First-principles data

Compound; Space group; Case; Theory; Remark; Result; experiment
cubic ordered Mg0.5Zn0.5In2O4; F-43m, no. 216; -0.75% uniaxial strain parallel to [111]; PET-OMAD-S (machine-learned potential); -; atomic volume 12.7 Å³ per atom; -
rhombohedral Sb; R-3m; +3% biaxial strain in the (10-10) plane; PET-OMAD-S (machine-learned potential); without LO-TO splitting; highest phonon wavenumber at q = 0 (without LO–TO splitting) 141 cm^-1; unstrained Sb (A7 (Sb-I), R-3m): highest zone-centre phonon = 149.8 cm⁻¹ (300 K, Raman spectroscopy)
orthorhombic Ca2 Ni1 Rh1; Immm, no. 71; -; DFT-HSE06; -; "DOS within ~0.4 eV of E_F 0.321 states/eV per atom; frequency of the highest optical mode at Γ in the computed cell 241.1 cm^-1"; -
tetragonal Ag1 Cu1 Se4 Si1 Zn1; I-4, no. 82; -; HSE12; -; atomic volume 22.9 Å³ per atom; -
In3AlN3Sb; Cm; -; DFT-HSE06; -; atomic volume 17.5 Å³ per atom; -
hexagonal As2 Ba3 P1; P-62m, no. 189; -; DFT-HSE06; -; computed bandgap energy 1.02 eV; -
monoclinic Ca2 N2 S1; C2/c, no. 15; +1.6% uniaxial strain parallel to [010]; DFT-r2SCAN; -; lowest ω_opt(Γ) (< 0 if imaginary) 92.89 cm^-1; -
Ca2Co4B4ON; Cmmm; -1.2% uniaxial strain along [100]; DFT-r2SCAN; -; "longest O bond length in the first coordination shell 1.565 Å; average transverse strain 0.259 %"; -
orthorhombic Hg1 Mn1 S2; Pmc21, no. 26; -; DFT-r2SCAN; not the ground state; "crystallographic density D_x 5.544 g cm⁻³; ⟨d_NN⟩ 2.459 Å; lattice parameter along the a axis 4.085 Å; b-axis length 7.034 Å; lattice constant c 6.665 Å; Mn-site bond length averaged over the 4 nearest neighbours 2.427 Å"; -
Zr2PdCu3Al2; P3m1; -; DFT-r2SCAN; -; formation energy from the elements -0.51 eV/atom; -
LaMoN2; P4/mmm; -; DFT-PBEsol; -; bulk modulus B 197 GPa; -
Mg2CdZn2Se5; I-4m2; -; DFT-r2SCAN; -; electron effective mass m* 0.16 m₀; -